compound & space group & functional & result & lab value \\
\hline
monoclinic Ba2HgO2I2 & C2/m & r2SCAN meta-GGA & enthalpy of formation -2.02 eV/atom & - \\
Mn2Co3Ga & P-3m1 & r2SCAN meta-GGA & largest atom-resolved magnetic moment 3.28 Bohr magnetons; saturation magnetisation μ_0M_s 0.00 T; unsigned degree of spin polarisation at EF 0.0 %; E(lowest non-FM order) − E(FM) -6 meV per magnetic atom & - \\
NaBiNi2O6 & P312 & r2SCAN meta-GGA & enthalpy of formation -1.11 eV/atom & - \\
CuAlGeSe4 & I-4 & HSE06 hybrid DFT & calculated Eg^dir 2.17 eV & - \\
triclinic RbAg3Te2 & P-1 & r2SCAN+rVV10 & cell volume per atom 28.1 Å^3/atom & RbAg3Te2 (C2/m): volume = 28.47 Å³/atom (diffraction) \\
tetragonal TmTaIr6 & P4/mmm & r2SCAN meta-GGA & volumetric mass density 20.31 g cm⁻³; signed distance to the hull of all other phases (positive above) 41 meV atom⁻¹; density of states at the Fermi level 0.70 per eV per atom & - \\
tetragonal Be5(BF4)2F8 & P-4 & r2SCAN meta-GGA & net magnetization 0.00 μB per atom & - \\
tetragonal HfFeH8 & I-4m2 & DFT (PBE) & volumetric mass density 6.31 g cm⁻³; cohesive energy (E_coh) 3.03 eV/atom & - \\
inverse spinel Cd2SnO4 & Imma & r2SCAN meta-GGA & enthalpy of formation -1.52 eV/atom & - \\
Cs3Au2N3 & C2/m & r2SCAN meta-GGA & volumetric mass density 5.78 g cm⁻³; signed distance to the hull of all other phases (positive above) 12 meV atom⁻¹; cohesive energy (E_coh) 3.17 eV/atom & - \\
cubic Cs2NaCeF6 & Fm-3m & PBE+U & total (electronic + ionic) dielectric constant 12.9 & - \\
RbAlSe2 & C2/c & HSEsol & cell volume per atom 29.2 Å^3/atom & - \\
monoclinic NiGaO(AsO4) & C2/c & r2SCAN+U & net magnetization 0.00 μB per atom & - \\
cubic Ba3PCl3 & Pm-3m & HSE06 hybrid DFT & calculated bandgap 1.64 eV & - \\
AgAl5Se8 & P-42m & r2SCAN meta-GGA & net magnetization 0.00 μB per atom & - \\
monoclinic Na3Ni2O5 & P2_1/m & r2SCAN+U & volumetric mass density 4.30 g cm⁻³; signed distance to the hull of all other phases (positive above) 59 meV atom⁻¹; density of states at the Fermi level 0.04 per eV per atom & - \\